| Crystal | Space group | System | lab value | Method | Calculated smallest direct gap [eV] |
|---|---|---|---|---|---|
| perite BiPbO2Cl | - | -2% biaxial strain parallel to (100) | BiPbO2Cl (Cmcm): optical gap = 2.45 eV (at an unstated temperature, by diffuse reflectance, on a powder) | HSE06@PBE | 2.878 |
| Ga7N2P3As2 | Cm | - | - | WC | 0.400 |
| layered α-AlLiO2 | - | -0.5% uniaxial deformation along [0001] | - | HSE06@PBE | 8.464 |
| TiHfSiGeTe8 | - | isolated sheet | - | HSE06 | 1.162 |
| ZrHfO4 | P-4m2 | - | - | HSE03 | 5.705 |
| TiZrPb2O6 | P4/mmm | - | - | HSE06 | 2.889 |
| rhombohedral LaAlO3 | R-3c | - | band gap = 5.6 eV (perovskite) | HSE06@PBE | 5.992 |
| InAlPAs | Pmm2 | - | - | r2SCAN | 1.395 |
| wurtzite AlAs | P63mc | +3% biaxial strain in the (0001) plane, other dimensions held | unstrained AlAs (F-43m): smallest direct gap = 3.0 eV (300 K) | HSE06@PBE | 1.876 |
| tetragonal perovskite TiPbO3 | - | uniaxial [110] strain of +4.5%, laterally clamped | - | r2SCANh | 3.229 |
| CuPt-ordered GaInP2 | - | +1% biaxial strain parallel to (0001) | unstrained GaInP2 (CuPt-ordered, R3m): band gap = 1.8 eV (298 K, approximate, spontaneously ordered sample) | LDA (VWN) | 0.307 |
| InF3 | Pm-3m | lattice parameters set to ScF3 values | unstrained InF3 (R-3c): band gap = 8.2 eV | GW (G0W0 from PBE) | 8.938 |